First-principles data

Formula; Space group; Case; lab value; Theory; Remark; Result
ordered Ga0.6Al0.4P0.4Sb0.6; I-4m2, no. 119; -; -; hybrid DFT (HSE06); -; "lattice parameter along the a axis 4.154 Å; cell parameter along the c axis 29.35 Å; D_calc 4.527 g cm⁻³; mean nearest-neighbour distance 2.508 Å; smallest first-neighbour distance of aluminum 2.434 Å; maximum first-shell bond length around aluminum 2.624 Å"
LuOH; F-43m, no. 216; -; -; PBEsol+D3(BJ); -; electron effective mass 0.55 mₑ
potarite (PdHg); -; shear strain of +3% between the [100] and [001] directions; -; DFT (PBEsol); without LO-TO splitting; ω_max(Γ) 171 cm⁻¹
ordered Cs0.5K0.5CaP; P4mm, no. 99; -; -; hybrid DFT (HSE06); -; E_f -0.85 eV/atom
rock salt indium phosphide; Fm-3m, no. 225; -; "InP (F-43m): shear modulus = 34.3 GPa (isotropic average of measured elastic constants); InP (zincblende, F-43m): Young's modulus = 93.8 GPa (isotropic polycrystal average)"; DFT (PBEsol); -; "mean density of states in a window of roughly ±0.2 eV centred on E_F 0.524 states/eV per atom; average Fermi velocity 7.590 10⁵ m/s; Hill shear modulus 40.55 GPa; E_Hill 105.3 GPa; elastic modulus C11 178.4 GPa; elastic modulus C12 41.57 GPa"
WAlO4; C2/m, no. 12; (100) plane strained biaxially by +2%; unstrained WAlO4 (C2/m): volume = 9.78 Å³/atom (diffraction); DFT (PBEsol); -; mean atomic volume 10.1 Å^3/atom
silver thiophosphate; P-43m, no. 215; -; Ag3PS4 (Pmn21): band gap = 2.43 eV (powder, diffuse reflectance); HSEsol; -; computed minimum direct energy gap 1.835 eV
ordered BaZn2Si1.5Ge0.5O7; Pm, no. 6; -; -; hybrid DFT (HSE06); -; computed minimum direct energy gap 5.198 eV
LiBGeS4; I-4, no. 82; -; -; DFT (PBEsol); -; "elastic modulus C13 38.65 GPa; elastic modulus C33 62.07 GPa; elastic modulus C44 33.60 GPa; ν_VRH 0.281; longitudinal acoustic velocity (polycrystalline average) 5.171 km/s; transverse sound velocity v_t of the polycrystalline aggregate 2.855 km/s"
ordered Ga0.8Al0.2P; I-4m2, no. 119; pressure: 6 GPa; -; hybrid DFT (HSE06); doubtful; refractive index at a wavelength of 193 nm 2.170
LuScSi; I4/mmm, no. 139; -; -; DFT (r2SCAN); -; "lattice parameter along the a axis 4.160 Å; cell parameter along the c axis 15.09 Å; D_calc 6.309 g cm⁻³; mean nearest-neighbour distance 2.878 Å; smallest first-neighbour distance of scandium 2.872 Å; maximum first-shell bond length around scandium 2.942 Å"
CsRbOsO4; I-4, no. 82; -; -; SCAN+rVV10; -; E_f -1.47 eV/atom
RbLaV2O6; Fm-3m, no. 225; -; -; DFT (PBEsol); -; E_f -2.69 eV/atom
Hf5Sb4; P6_3/mcm, no. 193; -; -; DFT (LDA); -; mean density of states in a window of roughly ±0.4 eV centred on E_F 0.571 states/eV per atom
Y2OsPt3Si4; P-4m2, no. 115; -; -; hybrid DFT (HSE06); -; mean atomic volume 16.8 Å^3/atom
TiFeB2; P2_1/c, no. 14; -; -; DFT (r2SCAN); -; mean atomic volume 9.4 Å^3/atom